DFT results

ilmenite-type MgSnO3 [R-3] was studied in LDA, where its calculated VBM–CBM gap equals 2.8 eV. As measured, MgSnO3 (phase not stated) has an optical gap of 3.38 eV (film, direct allowed, spray-deposited from 1:1 Mg:Sn solution, annealed at 500 C, Tauc plot).

rhombohedral CoSnF6 [R-3] was studied in PBEsol+DMFT, where its calculated VBM–CBM gap equals 3.7 eV.

A (100)-oriented surface of orthorhombic ZrTiAs2Te2 [Imm2] (slab thickness = 3.6 Å) was studied in LDA (remark: doubtful: the gap is so narrow that the bands may be crossed or inverted), where its calculated VBM–CBM gap equals 0.1 eV.

Within HSE06, the (010) surface of ZrMnP [Pnma] (5.4 Å film) is found to have a calculated VBM–CBM gap of 0.0 eV.

Within r²SCAN, a (11-20)-oriented surface of hexagonal Sc3Zr [P-6m2] (slab thickness = 6.5 Å) is found to have a calculated VBM–CBM gap of 0.0 eV.

Within PBEsol, orthorhombic Sr2PbF6 [Immm] is found to have a calculated VBM–CBM gap of 4.8 eV.

A (100)-oriented surface of tetragonal Cr4Ru [I4/m] (slab thickness = 6.4 Å) was studied in HSE06, where its calculated VBM–CBM gap equals 0.0 eV.

The (100) surface of Ca4BiTe2Br [I4/mmm] (15.7 Å film) was studied in HSE06, where its calculated VBM–CBM gap equals 1.9 eV.

hexagonal La2RhPtP2 [P-6m2] was studied in HSE06, where its calculated VBM–CBM gap equals 0.0 eV.

Within PBEsol, the (010) surface of TaNbGe4 [C2/m] (10.1 Å film) is found to have a calculated VBM–CBM gap of 0.0 eV.

A (100)-oriented surface of tetragonal Ag8Al [I4/mmm] (slab thickness = 12.8 Å) was studied in r²SCAN+D4, where its calculated VBM–CBM gap equals 0.0 eV.

Within PBEsol, the (11-20) surface of CdAlAsSe [R3m] (8.2 Å film) is found to have a calculated VBM–CBM gap of 1.7 eV.

A (100)-oriented surface of tetragonal ZrRhAg2 [I4/mmm] (slab thickness = 5.7 Å) was studied in HSEsol, where its calculated VBM–CBM gap equals 0.0 eV.

Within r²SCAN+D3(BJ), monoclinic SnGe3P4 [C2/m] is found to have a calculated VBM–CBM gap of 0.0 eV.

Within HISS, tetragonal AgZnGa [I4mm] is found to have a calculated VBM–CBM gap of 0.0 eV.

Within HSE06, orthorhombic Ag2Rh2Pt5 [Imm2] is found to have a calculated VBM–CBM gap of 0.0 eV.

A (100)-oriented slab of Zn2InAl2 (slab thickness of about 10 Å, surface indexed in the ordered cell) was studied in PBEsol, where its calculated VBM–CBM gap equals 0.0 eV.

orthorhombic Y4PtCu3 [Pmm2] was studied in HSE06, where its calculated VBM–CBM gap equals 0.0 eV.

Within optB88-vdW, the (110) surface of Cs2SeCl6 [Fm-3m] (3.6 Å film) is found to have a calculated VBM–CBM gap of 3.1 eV.

Within HSE06, rhombohedral Pd4Ag [R-3m] is found to have a calculated VBM–CBM gap of 0.0 eV.

Within HSE12s, a (100)-oriented surface of orthorhombic ScRhSi3 [Cmmm] (slab thickness = 7.8 Å) is found to have a calculated VBM–CBM gap of 0.0 eV.

Within HSE06, epsilon-Ti2N [P42/mnm] is found to have a calculated VBM–CBM gap of 0.0 eV.

tetragonal MgScZr [P4/nmm] was studied in HSE06, where its calculated VBM–CBM gap equals 0.0 eV.

Within HSEsol, monoclinic Ca2ZnNBi [P21/m] is found to have a calculated VBM–CBM gap of 0.5 eV.

Within HSE06, a (010)-oriented surface of monoclinic AgGaTe2 [P21/c] (slab thickness = 8.2 Å) is found to have a calculated VBM–CBM gap of 2.0 eV. Measurements on bulk AgGaTe2 (chalcopyrite, I-42d) find a band gap of 1.32 eV (direct).

Within HSE06, a (001)-oriented surface of tetragonal YCu4 [I4/mmm] (slab thickness = 6.7 Å) is found to have a calculated VBM–CBM gap of 0.0 eV.

orthorhombic Sc2PS [Pmmn] was studied in PBEsol, where its calculated VBM–CBM gap equals 0.0 eV.

The (110) surface of MoAl [Fd-3m] (6.5 Å film) was studied in PBEsol, where its calculated VBM–CBM gap equals 0.0 eV.

A (010)-oriented surface of monoclinic PtNi2Cu3 [Cm] (slab thickness = 3.9 Å) was studied in PBEsol+DMFT, where its calculated VBM–CBM gap equals 0.0 eV.

Within HSE06, a (010)-oriented surface of monoclinic Ba2GeO2Te2 [P21/m] (slab thickness = 15.9 Å) is found to have a calculated VBM–CBM gap of 1.8 eV.

rhombohedral PbHfO3 [R-3c] was studied in ωB97X (remark: doubtful: the step to a band edge, which was taken from another method's bands, may not hold here), where its calculated VBM–CBM gap equals 8.6 eV. In the lab, PbHfO3 (perovskite, Pbam) shows a band gap of 3.4 eV (optical measurement).

Within HSE06, a (100)-oriented surface of tetragonal ZrPd7As2 [I4/mmm] (slab thickness = 6.1 Å) is found to have a calculated VBM–CBM gap of 0.0 eV.